DFT results

K3SmGa3B12S12I (No. 182) | LDA | cell volume per atom 19.9 Å³/atom [experiment: volume 21.05 Å³/atom (293 K, diffraction)]
cubic ZrO2 (Fm-3m) | PBE | computed energy band gap 3.32 eV [experiment: band gap 5.8 eV (cubic fluorite, indirect)]
alpha-cuprous azide | PBEsol (remark: of the electrons alone, at long wavelengths) | refr. index 2.34 | birefringence δ 1.12
zircon-type lutetium vanadate (No. 141) | HSEsol | computed energy band gap 4.58 eV [experiment: band gap 3.8 eV (single crystal)]